DFT results

formula  symmetry  system  theory  remark  result  lab value
orthorhombic BaSrCu$_{3}$O$_{5}$  Amm2, #38  -  r2SCAN  -  lowest q = 0 optical phonon frequency ν$_{opt}$ (minus sign if imaginary) 50.94 cm^-1  -
AuBr3  P-1  -  PET-OMAD-S+D3(BJ) (machine-learned potential)  -  lowest q = 0 optical phonon frequency ν$_{opt}$ (minus sign if imaginary) 43.93 cm^-1  -
monoclinic CaFeS$_{2}$O$_{8}$  C2/m, #12  -  AM05  -  highest spin magnetic moment among all atomic sites 3.339 μ_B  -
Sc2GaAl3N6  P3m1  -  r2SCAN  -  lowest q = 0 optical phonon frequency ν$_{opt}$ (minus sign if imaginary) 103.9 cm^-1; isotropic average of the lattice thermal conductivity tensor at 300 K 11.29 W/m·K; phonon thermal conductivity perpendicular to the c-axis at 300 K 12.76 W/m·K; Tr(κ$_{L}$)/3 at 300 K with zero isotopic mass variance 11.33 W/m·K  -
ZrSi2-type HfGe$_{2}$  -  +0.75% biaxial strain in the (001) plane  r2SCAN  -  unit cell dimension a 3.812 angstrom; unit cell dimension b 15.14 angstrom; cell length c 3.735 angstrom; ρ$_{calc}$ 9.973 g cm⁻³; avg. NN distance r$_{NN}$ 2.673 angstrom; shortest bond length from Hf to its first coordination sphere 2.765 angstrom  HfGe2 (Cmcm): a = 3.815, b = 15.004, c = 3.78 Å (diffraction, on the paper's own axes)
MoW2N6  C222  -  optB88-vdW  -  electron effective mass 0.25 m0  -
TiBiS2  P-6m2  -  PET-OMat-S (machine-learned potential)  without LO-TO splitting  highest phonon wavenumber at q = 0 (without LO–TO splitting) 374 cm^-1  -
orthorhombic WZrSi$_{2}$  Imm2, #44  -  r2SCAN  -  ρ$_{calc}$ 8.306 g cm⁻³; avg. NN distance r$_{NN}$ 2.578 angstrom; unit cell dimension a 3.286 angstrom; unit cell dimension b 7.782 angstrom; cell length c 5.180 angstrom; average Zr-site bond length (12 nearest neighbors) 2.922 angstrom  -
orthorhombic AuInSTe  I2$_{1}$2$_{1}$2$_{1}$, #24  -  N12  -  enthalpy of formation -0.15 eV per atom  -
tetragonal NbW$_{3}$  P4/mmm, #123  -  r2SCAN  -  cell volume per atom 16.4 A^3/atom  -
monoclinic C$_{2}$Cl$_{4}$S$_{2}$  P2$_{1}$/c, #14  -  LDA  -  lowest q = 0 optical phonon frequency ν$_{opt}$ (minus sign if imaginary) 11.77 cm^-1  -
orthorhombic ScWN$_{3}$  Pmc2$_{1}$, #26  -  RPA@r2SCAN  -  enthalpy of formation -0.86 eV per atom  -
tetragonal HfSiO$_{4}$  I4$_{1}$/amd, #141  +0.5% uniaxial strain along [001]  SCAN+rVV10  -  calculated band gap 6.00 eV  unstrained HfSiO4 (amorphous): band gap = 6.0 eV
inverse perovskite Sr$_{3}$SnO  -  -  PBEsol  -  enthalpy of formation -1.58 eV per atom  -
Hf2Sn  Fmmm  -  HSE06  -  cell volume per atom 21.8 A^3/atom  -
Ag3VSe4  P-43m  -  AM05  -  harmonic average of the effective mass of holes over crystal directions 0.589 m0  -
Br3F  Cmc21  -  LDA  -  cell volume per atom 23.6 A^3/atom  -
RbLiHgF6  P312  -  PET-MAD-S 1.6 (machine-learned potential)  -  bulk modulus 27 GPa  -
ScPd4InGa2  P4/mmm  -  PBEsol  -  bulk modulus 147 GPa  -
tetragonal NiPdAu$_{2}$Sb$_{8}$  I4/mmm, #139  -  r2SCAN  -  cell volume per atom 24.7 A^3/atom  -
tetragonal HfTi$_{2}$Pt$_{4}$Sb$_{4}$  I$\bar{4}$2m, #121  -  r2SCAN  -  cell volume per atom 21.9 A^3/atom  -
tetragonal TiPdAu  I4mm, #107  -1.5% biaxial strain in the (110) plane, other dimensions held  HSE06  -  lowest q = 0 optical phonon frequency ν$_{opt}$ (minus sign if imaginary) 140.1 cm^-1  -
trigonal Ti$_{3}$SSe$_{3}$Te$_{2}$  P3m1, #156  -  LDA  -  cell volume per atom 21.5 A^3/atom  -
orthorhombic Zr$_{2}$AuZn  Pmmm, #47  -  OFR2  -  cell volume per atom 18.6 A^3/atom  -